Simulation summary

PET-OMAD-S (machine-learned potential) run on Ba4AgAuO6 [Cmcm], under an applied pressure of 20 GPa finished: atomic volume = 14.9 A^3/atom [expt.: Ba4AgAuO6 (Cmcm) at ambient pressure: volume = 18.22 Å³/atom (diffraction)]
r²SCAN run on Au5SnSb [P4/mmm] finished: atomic volume = 20.7 A^3/atom
r²SCAN run on HfTaRu2O8 [C2/m] finished: atomic volume = 11.4 A^3/atom
PET-OMat-S (machine-learned potential) run on TiCoFe4 [F-43m] finished: atomic volume = 12.1 A^3/atom